DFT results

Crystal	Symmetry	System	Functional	Remark	Result	experiment
cubic NbNi$_{2}$	Fd$\bar{3}$m, #227	-	SG4	-	density of states within about 0.2 eV of the Fermi level 1.691 states/eV per atom	-
tetragonal TiGeO$_{4}$	I$\bar{4}$m2, #119	under biaxial strain of -1% in the (001) plane	HLE17	-	calculated band gap 2.40 eV	-
Hf3Al5B	R32	-	RPA@r2SCAN	-	formation energy -0.19 eV/atom	-
tetragonal Cs$_{2}$HgGeSe$_{4}$	I$\bar{4}$, #82	-	LDA	-	volume 31.9 Å³/atom	-
cubic aluminum nitride	F$\bar{4}$3m, #216	-	LDA	-	calculated band gap 3.23 eV	band gap = 5.34 eV (zinc blende, indirect)
hexagonal Zr$_{3}$RhGa$_{3}$Ge$_{2}$	P$\bar{6}$2m, #189	-	r2SCAN	-	formation energy -0.69 eV/atom	-
trigonal yttrium sulfide	P$\bar{3}$m1, #164	-	PBEsol	-	volume 22.6 Å³/atom	Y2S3 (P21/m): volume = 23.57 Å³/atom (293 K, diffraction)
monoclinic InAl$_{4}$As$_{2}$Sb$_{3}$	Cm, #8	-	rev-vdW-DF2	-	hole mass (harmonic mean over directions) 0.156 m_e	-
monoclinic silica	P2$_{1}$/c, #14	under biaxial strain of +1.5% in the (100) plane	HSE06	-	calculated band gap 7.42 eV	unstrained SiO2 (quartz, P3121): band gap = 9.0 eV (approximate)
tetragonal Mg$_{4}$PdSn	I422, #97	in the Mg$_{4}$PdAl lattice	PET-OMat-S (machine-learned potential)	without LO-TO splitting	highest zone-center phonon frequency 285 cm-1	-
tetragonal barium trisulfide	P$\bar{4}$2$_{1}$m, #113	-	r2SCAN	-	calculated smallest direct gap 1.796 eV	BaS3 (P-421m): optical gap = 2.6 eV (give or take 0.1, at room temperature, from a Tauc plot of transmittance, on a polycrystalline film)
tetragonal Zn$_{5}$S$_{4}$Se	I$\bar{4}$, #82	-	HSE06	-	calculated band gap 3.16 eV	-